DFT results

Within PBE0@PBE, HfSnCl8 (P2) is found to have a computed smallest direct gap of 4.513 eV. trigonal ScInNa₂O₄ (P3̄m1, trigonal) (same cell size and shape as Cu₂InScO₄) was studied in PBEsol (remark: doubtful), where its computed smallest direct gap equals 1.649 eV. Within PBE+D3(BJ), orthorhombic SiPCl (Ima2, orthorhombic) (under an applied pressure of 1 GPa) is found to have a computed smallest direct gap of 1.442 eV. Within HSE06@PBE, monoclinic Al₄B₃P₇ (Cm, monoclinic) is found to have a computed smallest direct gap of 1.673 eV. Within GW (G0W0 from PBE), monoclinic AlSe (C2/m, monoclinic) is found to have a computed smallest direct gap of 3.185 eV. orthorhombic ordered Sn₀.₂₅Ge₀.₇₅O₂ (Cmmm, orthorhombic) was studied in HSE06@PBE, where its computed smallest direct gap equals 2.572 eV. orthorhombic InSc₅N₆ (Cmmm, orthorhombic) ((001) in-plane biaxial strain of -2%) was studied in LDA (remark: doubtful: the gap is so narrow that the bands may be crossed or inverted), where its computed smallest direct gap equals 0.280 eV. Within revTPSS, RbPbI2Br (Pmmm) (at 6 GPa) is found to have a computed smallest direct gap of 1.907 eV. tetragonal ordered In₀.₅Al₀.₅N (I4̄2d, tetragonal) was studied in PBE0@PBE, where its computed smallest direct gap equals 2.972 eV. Measurements on In0.5Al0.5N (alloy, wurtzite, P63mc) find an optical gap of 2.56 eV (film, sputtered on sapphire, degenerate n-type 10^20-10^21 cm-3, Burstein-Moss shifted). GeSi4 (R3m) (-1.5% uniaxial strain along [11-20]) was studied in GFN1-xTB (tight binding), where its computed smallest direct gap equals 1.000 eV. orthorhombic Li₃PO₄ (Pnma, orthorhombic) ((001) in-plane biaxial strain of -2%) was studied in HSE06@PBE, where its computed smallest direct gap equals 7.898 eV. Measurements on unstrained Li3PO4 (Pnma) find an optical gap of 8.16 eV (single crystal, 293 K, optical absorption edge at K = 100 cm-1). Within SCAN, tetragonal ordered In₀.₂₅Ga₀.₂₅Al₀.₅N (P4̄2m, tetragonal) is found to have a computed smallest direct gap of 2.338 eV. tetragonal Al₂YLaO₆ (P4/mmm, tetragonal) was studied in GW (G0W0 from PBE), where its computed smallest direct gap equals 4.739 eV. Within HSE03, CdI2-type HfSe₂ is found to have a computed smallest direct gap of 1.962 eV. Experiment gives it a smallest direct gap of 2.02 eV (1T, reflectivity). Within PBE0, Rh2O3(III)-type In₂O₃ (sheared by +0.75% between the [100] and [001] axes) is found to have a computed smallest direct gap of 3.353 eV. Experiment gives unstrained In2O3 (cubic, Ia-3) a band gap of 2.8 eV. Within GW (G0W0 from PBEsol), orthorhombic AlYO₃ (Imma, orthorhombic) (under an applied pressure of 2 GPa) is found to have a computed smallest direct gap of 6.468 eV. Within MS2, tetragonal ordered In₀.₅Ga₀.₅N (P4̄m2, tetragonal) is found to have a computed smallest direct gap of 0.319 eV. Measurements on In0.5Ga0.5N (alloy, wurtzite, P63mc) find a band gap of 1.75 eV (film, 295 K, optical absorption). trigonal Al₃As₂Sb (P3m1, trigonal) was studied in PBEsol, where its computed smallest direct gap equals 0.648 eV. 6H-SiC (P63mc) was studied in PBE+D3(BJ), where its computed smallest direct gap equals 3.137 eV. Measurements on SiC (cubic, F-43m) find a smallest direct gap of 6.0 eV (300 K). orthorhombic ScCsSeTe (Pmm2, orthorhombic) was studied in r2SCAN, where its computed smallest direct gap equals 2.008 eV. orthorhombic Hf₂PbSnO₆ (Amm2, orthorhombic) ((010) in-plane biaxial strain of +2%) was studied in GLLB-SC, where its computed smallest direct gap equals 4.252 eV. In3GaAl2Sb6 (Cm) was studied in HSE06@PBE, where its computed smallest direct gap equals 0.674 eV. trigonal ordered GaSe₀.₁₂₅S₀.₈₇₅ (P3m1, trigonal) (under an applied pressure of 1 GPa) was studied in PBE+D3(BJ), where its computed smallest direct gap equals 1.534 eV. AlBiO4 (I-4) was studied in HSE06@PBE, where its computed smallest direct gap equals 3.574 eV.